Sr₂BaGa (P4mm, No. 99) by MS1 → average volume per atom 44.7 Å³ per atom
WAlSe₂S₂ (Cmmm, No. 65) by PBEsol → average volume per atom 20.1 Å³ per atom
vulcanite CuTe (Pmmn, No. 59) by optPBE-vdW → average volume per atom 24.2 Å³ per atom [observed: volume 22.45 Å³/atom (diffraction)]
Mg₂PbSnTe₄ (Pmm2, No. 25) by r2SCAN+rVV10 → average volume per atom 29.8 Å³ per atom
In₅N₂P₂As (R3m, No. 160) by LDA → average volume per atom 21.2 Å³ per atom
kesterite Ag₂ZnSiS₄ by r2SCANh → average volume per atom 20.8 Å³ per atom
delafossite AgAlO2 (R-3m), +0.5% biaxial strain in the (0001) plane by r2SCAN → average volume per atom 11.1 Å³ per atom [observed: unstrained AgAlO2 (P63/mmc): volume 11.09 Å³/atom (diffraction)]
Ga₄As₃Bi (Amm2, No. 38) by PBEsol → average volume per atom 24.8 Å³ per atom
SrHgF₄ (P4/mmm, No. 123), 1 + 1 superlattice by HSE06 → average volume per atom 15.4 Å³ per atom
Mg₂Cd₄SeS₃Te₂ (P1, No. 1) by PBEsol → average volume per atom 27.6 Å³ per atom
Ge₂SO₃ (Cm, No. 8) by BEEF-vdW → average volume per atom 14.8 Å³ per atom
Ag₃AlGa₂O₆ (C2/m, No. 12) by HSE06 → average volume per atom 11.0 Å³ per atom